As1 Ca3 Sb1 in Pm-3m, +2.4% strain along [110], no Poisson relaxation
functional: PET-OMat-S (machine-learned potential)
energy relative to the unstrained cell: 3.761 meV/atom
uniaxial stress, positive in tension: 1.523 GPa

Bi4Te2Se in R-3m, +1.6% uniaxial strain along [1-100], other dimensions held
functional: PET-OMAD-S+D3(BJ) (machine-learned potential)
remark: without LO-TO splitting
highest zone-center phonon: 134 cm-1

strontium manganese trioxide in Pm-3m
functional: DFT (LDA)
remark: not the ground state
largest spin moment on one atom: 2.434 μB
experimental value: ordered moment 2.6 μB (cubic, for Mn, 77 K)

Cl2 Li1 Na1 O8 in Amm2, +2.4% (100) biaxial strain
functional: PET-OMat-S (machine-learned potential)
energy relative to the unstrained cell: 1.512 meV/atom
mean in-plane stress, positive in tension: 0.622 GPa

aluminium tribromide, ultrathin sheet, fixed IrBr3 cell
functional: DFT-PBEsol
electron affinity: 2.97 eV

NiZrF6 in Fm-3m
functional: B3LYP
largest spin moment on one atom: 1.805 μB

Co1 Ni1 Pt1 in P3m1, uniaxial strain ∥ [11-20]: +0.75%
functional: DFT-PBEsol
mean transverse strain: -0.216 %

marcasite-type ruthenium diphosphide
functional: SevenNet-l3i5 (machine-learned potential)
volume: 14.7 Å³/atom
experimental value: volume 14.42 Å³/atom (diffraction)

MoSeTe in R3m, +6.75% shear strain between [1-100] and [11-20]
functional: GW (G0W0@PBE)
calculated band gap: 0.82 eV

Al2 Cl1 P1 in Pmn21
functional: DFT-r2SCAN
calculated smallest direct gap: 2.021 eV

C2 Li3 Na1 O6 in C2/m, P = 8 GPa
functional: PBE+D3
electron effective mass: 1.91 m_e

Mg1 O2 Pb1, ultrathin sheet, -3% in-plane biaxial strain
functional: PBE+D3
remark: doubtful
ionization potential: 3.53 eV